DFT results

Q: What does PBE give for MgSnZn2O4 (P-42m)?
A: The volume is 14.0 Å^3/atom.

Q: What does PBE give for Ti3ZrO8 (C2/m)?
A: The volume is 11.2 Å^3/atom.

Task: estimate the PET-MAD-S 1.6 (machine-learned potential) result for ZnTe.
Answer: volume 28.5 Å^3/atom
As measured, it has a volume of 28.22 Å³/atom (diffraction).

Task: estimate the r2SCAN result for HgPbS2 (P-4m2).
Answer: volume 30.6 Å^3/atom

Q: What does LDA give for GaScN2 (P-4m2) (uniaxially strained by +3% along [100])?
A: The volume is 12.7 Å^3/atom.

Q: What does PET-MAD-S 1.6 (machine-learned potential) give for Ba2N (R-3m)?
A: The volume is 34.2 Å^3/atom.
Experimentally, it has a volume of 35.03 Å³/atom (293 K, diffraction).

Q: What does MACE-MPA-0 (machine-learned potential) give for GeSi3 (P-4m2)?
A: The volume is 21.1 Å^3/atom.

Task: estimate the r2SCAN result for alpha-Ta.
Answer: volume 18.1 Å^3/atom
As measured, it has a volume of 18.01 Å³/atom (diffraction).

Q: What does r2SCAN give for HfW2ZrSi4 (Pmm2) (under 4 GPa)?
A: The volume is 15.9 Å^3/atom.

Q: What does SevenNet-l3i5 (machine-learned potential) give for In2AsSb (P3m1)?
A: The volume is 33.0 Å^3/atom.

Task: estimate the MEAM (force field) result for CoFeMn (I4mm) (uniaxially strained by -2% along [110]).
Answer: volume 11.6 Å^3/atom

Task: estimate the PET-OMat-S (machine-learned potential) result for InAl (P4/mmm) (uniaxially strained by +3% along [001]) (remark: doubtful: it relaxed to a cell whose proportions differ from the given one's by over 8%).
Answer: volume 22.3 Å^3/atom

Task: estimate the r2SCAN result for Bi2Mg (P6/mmm).
Answer: volume 29.9 Å^3/atom

Task: estimate the revTPSS result for WGa3Sc3O12 (R3).
Answer: volume 11.0 Å^3/atom

Task: estimate the CHGNet 0.3.0 (machine-learned potential) result for Ti3SeS2 (Cm) (uniaxially strained by +0.8% along [100]).
Answer: volume 15.8 Å^3/atom

Q: What does LDA give for GePbCSn (R3m)?
A: The volume is 23.3 Å^3/atom.

Q: What does r2SCAN+D3(BJ) give for SnPtS2Se2 (P3m1) (-1.2% uniaxial strain along [1-100])?
A: The volume is 22.5 Å^3/atom.

Q: What does Stillinger-Weber (force field) give for Hg3CdS2Te2 (Cmm2)?
A: The volume is 29.1 Å^3/atom.

Q: What does PBE give for GaSc2N3 (P-3m1) ((0001)-plane biaxial strain: -1.5%)?
A: The volume is 10.7 Å^3/atom.

Task: estimate the SevenNet-0 (machine-learned potential) result for Al4PN2Sb (P3m1).
Answer: volume 15.9 Å^3/atom

Q: What does r2SCAN+SOC give for SnSi4 (R3m) ((0001)-plane biaxial strain: +2.4%)?
A: The volume is 23.7 Å^3/atom.

Task: estimate the PBE result for chalcopyrite MgGeP2.
Answer: volume 22.5 Å^3/atom

Q: What does PET-OMat-S (machine-learned potential) give for half-Heusler BiCuMg?
A: The volume is 22.2 Å^3/atom.

Q: What does PBEsol give for RbLaSn2O6 (P4/mmm)?
A: The volume is 13.6 Å^3/atom.

Q: What does rigid-ion Morse (force field) give for Cr2MnO4 (F-43m) ((001)-plane biaxial strain: -2%)?
A: The volume is 10.8 Å^3/atom.
Measurements on unstrained Cr2MnO4 (Fd-3m) find a volume of 10.72 Å³/atom (diffraction).

Task: estimate the AM05 result for MoW2N3 (P3m1) ((0001)-plane biaxial strain: -2%).
Answer: volume 11.2 Å^3/atom

Q: What does PET-MAD-S 1.6 (machine-learned potential) give for Al4PAs3 (Pmm2)?
A: The volume is 22.3 Å^3/atom.

Q: What does PBE give for rock-salt ScN?
A: The volume is 11.5 Å^3/atom.
In the lab, it shows a volume of 11.39 Å³/atom (diffraction).

Q: What does MACE-MPA-0 (machine-learned potential) give for TiRuSrBaO6 (P42/mmc)?
A: The volume is 12.9 Å^3/atom.

Q: What does SevenNet-l3i5 (machine-learned potential) give for double perovskite MoCoBa2O6?
A: The volume is 13.8 Å^3/atom.
In the lab, it shows a volume of 13.22 Å³/atom (diffraction).

Task: estimate the PBE result for TaSc (P-3m1).
Answer: volume 20.6 Å^3/atom

Q: What does PBE give for NiZrSi2 (Pmn21) ((010)-plane biaxial strain: -0.5%)?
A: The volume is 14.4 Å^3/atom.